Computed values

Zr2SnC MAX phase [P63/mmc] by PBE+D3 → volume per atom 17.6 Å³ per atom
triclinic NbBr5 (niobium pentabromide) [P-1, No. 2] by r2SCAN+D4 → volume per atom 31.8 Å³ per atom [experimental value: volume = 30.28 Å³/atom (215 K, diffraction)]
normal spinel zinc ferrite by PBEsol → volume per atom 9.4 Å³ per atom [experimental value: volume = 10.74 Å³/atom (diffraction)]
perovskite RbMnF3 [Pm-3m] by revPBE → volume per atom 16.7 Å³ per atom
zircon-type LuVO4 [I41/amd] by r2SCAN0 → volume per atom 12.6 Å³ per atom [experimental value: volume = 12.80 Å³/atom (298 K, diffraction)]
MgZn2-type Al2Hf by vdW-DF-cx → volume per atom 17.0 Å³ per atom
zinc-blende aluminum phosphide [F-43m, No. 216] by vdW-DF2 → volume per atom 21.6 Å³ per atom
cubic Ba (barium) [Im-3m, No. 229] by r²SCAN → volume per atom 65.0 Å³ per atom [experimental value: volume = 63.44 Å³/atom (300 K, diffraction)]
defect chalcopyrite zinc gallium selenide by MS2 → volume per atom 24.1 Å³ per atom
rynersonite (calcium metatantalate) by HSEsol → volume per atom 12.1 Å³ per atom [experimental value: volume = 12.41 Å³/atom (diffraction)]
monoclinic Ba2RbP5O15 [Pc, No. 7] by HSEsol → volume per atom 14.9 Å³ per atom [experimental value: volume = 14.94 Å³/atom (173 K, diffraction)]
tetragonal AuCsCl3 perovskite by vdW-DF2 → volume per atom 33.0 Å³ per atom [experimental value: volume = 30.49 Å³/atom (diffraction)]
tetragonal Pd2LaAs2 [I4/mmm, No. 139] by PBEsol → volume per atom 19.0 Å³ per atom
C15 Fe2Lu by rev-vdW-DF2 → volume per atom 14.7 Å³ per atom
KTiO(AsO4) [Pna21] by BLYP → volume per atom 15.6 Å³ per atom [experimental value: volume = 14.57 Å³/atom (diffraction)]
spinel manganese thiochromite [Fd-3m, No. 227] by r²SCAN → volume per atom 18.4 Å³ per atom [experimental value: volume = 18.45 Å³/atom (diffraction)]
CsCl-type FeTi by rVV10 → volume per atom 13.0 Å³ per atom [experimental value: volume = 13.18 Å³/atom (diffraction)]
hexagonal Pb3Zr5 [P6_3/mcm, No. 193] by PBEsol → volume per atom 22.9 Å³ per atom [experimental value: volume = 23.04 Å³/atom (diffraction)]
WB4 [P63/mmc] by r2SCAN0 → volume per atom 8.2 Å³ per atom
monoclinic ZnNa2Ge2S6 [Cc, No. 9] by r2SCAN+D3 → volume per atom 22.6 Å³ per atom [experimental value: volume = 22.68 Å³/atom (293 K, diffraction)]
monoclinic ZnCs2Ge3S8 [P2_1/c, No. 14] by HSE06+D3 (remark: it relaxed far from the starting structure) → volume per atom 26.2 Å³ per atom [experimental value: volume = 27.55 Å³/atom (293 K, diffraction)]
α-bismuth triborate by PBEsol, at 300 K with vibrations, on the crystal relaxed again in that → volume per atom 11.8 Å³ per atom [experimental value: volume = 11.13 Å³/atom (diffraction)]
ilmenite (iron(II) titanate) by vdW-DF-cx → volume per atom 10.2 Å³ per atom [experimental value: volume = 10.53 Å³/atom (diffraction)]
B2 ScIr [Pm-3m] by BLYP → volume per atom 17.5 Å³ per atom [experimental value: volume = 16.48 Å³/atom (diffraction)]